Simulation summary

HSE03 run on Hg in P63/mmc, #194 finished: computed bandgap = 0.0 eV [measured: Hg (solid): band gap = 0 eV (a metal, no gap)]
WC run on bcc V (110) surface, 6.4-Å-thick slab finished: electronic density of states near the Fermi level (within about 0.2 eV) = 1.692 states/eV per atom
PBEsol run on B2 AuMg (110) surface, 13.8-Å-thick slab finished: E_surf = 1.0 J m-2
PBE+D3 run on AlH3 (11-20) surface in R-3c, #167, 9.0-Å-thick slab finished: computed min. direct gap = 2.306 eV [measured: bulk AlH3 (R-3c): optical gap = 3.72 eV (powder, UV-vis diffuse reflectance absorption edge)]
r2SCAN run on InP, film with its surfaces parallel to the (110) planes, with a thickness of about 8 Å finished: computed bandgap = 1.5 eV
PET-MAD-S 1.6+D3(BJ) (machine-learned potential) run on YSc2Al2N5 in C2/m, #12 finished: lowest optical phonon frequency at Γ (imaginary shown as negative) = -110.6 cm^-1
r²SCAN+rVV10 run on Hf3TiSe8 in P2/m, As substituting for Se (site 3 of 4), 1 in 16 (remark: doubtful: it includes the strain energy of another functional's geometry) finished: substitution energy = 2.2 eV
r2SCAN run on ordered ScIn0.5Ga0.5O3 in R3, #146, Pb substituting for Ga (PbGa), 1 in every 4 substituted finished: cell spin magnetic moment = 0.999 μB, largest local magnetic moment (spin contribution) = 0.243 μB
PBEsol run on zinc blende Si0.5Ge0.5 finished: Voigt–Reuss–Hill shear modulus = 57.17 GPa, VRH-averaged elastic modulus E = 138.8 GPa, C11 = 137.8 GPa, C12 = 52.43 GPa, C44 = 69.50 GPa, VRH Poisson's ratio = 0.214
PBE+D3(BJ) run on W3MoSe8 in Pmm2, Cl substituting for Se (site 3 of 4), 1 in 16 (remark: doubtful) finished: cell spin magnetic moment = 0.184 μB, largest local magnetic moment (spin contribution) = 0.035 μB
SevenNet-0 (machine-learned potential) run on ordered In0.8Al0.2P0.6Sb0.4 (010) surface in R3m, #160, 6.4-Å-thick slab finished: E_surf = 0.4 J m-2
LDA run on ordered Zr0.5Ti0.5Se2, Cl substituting for Se (ClSe) (next to 2 Ti and 1 Zr) in a sheet, 1 in every 24 substituted finished: computed E_gap (HOMO-LUMO) = 0.000 eV
r²SCAN+D3(BJ)-ATM run on MoReS4 in C2/m, #12, 2D sheet, 3 monolayers finished: electronic density of states near the Fermi level (within about 0.2 eV) = 0.437 states/eV per atom
PBEsol run on Th3ScAs4 in Pm-3m, #221 finished: electronic density of states near the Fermi level (within about 0.4 eV) = 0.577 states/eV per atom, Voigt–Reuss–Hill shear modulus = 50.04 GPa, VRH-averaged elastic modulus E = 129.2 GPa, maximum phonon frequency at Γ (simulation cell) = 208.7 cm^-1, VRH Poisson's ratio = 0.291, v_L (polycrystal) = 4.454 km s⁻¹
revPBE run on zinc blende FeN (110) surface in F-43m, #216, 10.5-Å-thick slab (remark: doubtful) finished: electronic density of states near the Fermi level (within about 0.2 eV) = 0.821 states/eV per atom
PBE+D3 run on NaGeN (11-20) surface in P63mc, #186, 7.8-Å-thick slab finished: ionisation energy = 2.8 eV
PBE run on Hg2SSe in P3m1, (11-20) surface, 4.3 Å film finished: conduction band minimum below the vacuum level = 4.0 eV
PW91 run on ZrSnS4 in P2/m, sheet, 2 layers finished: ionisation energy = 6.6 eV
r²SCAN+D3(BJ) run on MgCuO3 (0001) surface in R-3, #148, 9.1-Å-thick slab finished: largest local magnetic moment (spin contribution) = 0.903 μB
PET-OMat-S (machine-learned potential) run on Hf4PtCd (100) surface in C2/m, #12, 5.6-Å-thick slab finished: E_surf = 2.2 J m-2
PBE run on ordered LiZnAs0.25P0.75 in P-43m, #215 finished: electron effective mass = 0.25 m0
PBEsol run on PaC2 (001) surface in I4/mmm, #139, 12.2-Å-thick slab finished: E_surf = 1.8 J m-2
PBE run on AuCoAs2 in P-3m1, (11-20) surface, 5.8 Å film finished: electronic density of states near the Fermi level (within about 0.2 eV) = 0.848 states/eV per atom
MACE-MPA-0 (machine-learned potential) run on MnGe in P213, #198 finished: cell volume per atom = 13 Å³ per atom
PBEsol run on ThS in Fm-3m, #225 (remark: doubtful) finished: mean Fermi speed = 5.523 10⁵ m/s
PBE run on orthorhombic MnAl6, Ru substituting for Mn (RuMn), 1 in every 4 substituted finished: electronic density of states near the Fermi level (within about 0.4 eV) = 0.300 states/eV per atom
LDA run on Si6CGe5 in P3m1, neutral C interstitial, 36-atom cell, from the pure elements (remark: doubtful: it includes the strain energy of another functional's geometry) finished: formation energy = 3.5 eV
HSEsol run on WN, film with its surfaces parallel to the (10-10) planes, ca. 8 Å thick, outermost tungsten exchanged for tantalum finished: computed bandgap = 0.0 eV
r2SCAN run on ordered Sn0.25Ge0.375Si0.375 in P3m1, #156, In substituting for Sn (InSn) (next to 1 Ge and 3 Si), with 12.5% indium finished: computed E_gap (HOMO-LUMO) = 0.000 eV
revPBE+D3(BJ) run on ordered Ge0.5Si0.5O2 (100) surface in Pmn21, #31, 5.6-Å-thick slab (remark: doubtful: it includes the strain energy of another functional's geometry) finished: E_surf = 1.4 J m-2
PBEsol run on CoPtNi6Si8 in Pm, #6 finished: mean nearest-neighbour (NN) distance of platinum for a coordination number of 10 = 2.560 Å, mean nearest-neighbour (NN) distance of cobalt for a coordination number of 10 = 2.456 Å
HSEsol run on InGaPAs in P3m1, (11-20) surface, 8.1 Å film finished: conduction band minimum below the vacuum level = 3.6 eV